Measurements on CuBS2 (I-42d) find a = 5.044, c = 8.947 Å (powder X-ray diffraction).
Task: estimate the DFT (PBEsol) result for CuBS2 [#122].
Answer: unit-cell edge length a 4.946 angstrom, c 9.012 angstrom, mass density 4.172 g/cc and mean nearest-neighbour (NN) spacing 2.014 angstrom